Computed values

formula & space group & system & method & remark & highest optical phonon frequency at Γ [cm-1] & experiment \\
\hline
Co$_{3}$Ga$_{2}$Sn$_{2}$ & #8 & - & SevenNet-l3i5 (machine-learned potential) & without LO-TO splitting & 247 & - \\
IrCoAl4 & Cmmm & - & MACE-MPA-0 (machine-learned potential) & without LO-TO splitting & 384 & - \\
Hf$_{11}$VO$_{24}$ & #25 & - & CHGNet 0.3.0 (machine-learned potential) & without LO-TO splitting & 730 & - \\
lanthanum dialuminide (LaAl$_{2}$) & #191 & - & DFT (LDA) & without LO-TO splitting & 340 & - \\
Mn$_{3}$Ag$_{2}$Zn$_{5}$ & #123 & - & MACE-MPA-0 (machine-learned potential) & without LO-TO splitting & 230 & - \\
BN & Fmm2 & - & DFT (LDA) & without LO-TO splitting & 1380 & BN (hexagonal, AA' stacking, P63/mmc): highest zone-centre phonon = 1366 cm⁻¹ (Raman spectroscopy) \\
TiCr3O6 & R3 & - & MACE-MPA-0 (machine-learned potential) & without LO-TO splitting & 562 & - \\
Au2SnBi & P-6m2 & - & MACE-MPA-0 (machine-learned potential) & without LO-TO splitting & 134 & - \\
ordered Cd$_{0.5}$Hg$_{0.5}$S$_{0.5}$Se$_{0.5}$ & #156 & +0.8% uniaxial strain along [0001] & PBEsol+D3 & without LO-TO splitting & 283 & - \\
HgZnSe2 & P3m1 & - & DFT (LDA) & without LO-TO splitting & 218 & - \\
BiSbSe$_{2}$Te & #160 & - & PET-OMAD-S+D3(BJ) (machine-learned potential) & without LO-TO splitting & 196 & highest zone-centre phonon = 186.6 cm⁻¹ (5 K, polarised Raman scattering) \\
Sr2PbHf3O9 & P4/mmm & - & MACE-MPA-0 (machine-learned potential) & without LO-TO splitting & 800 & - \\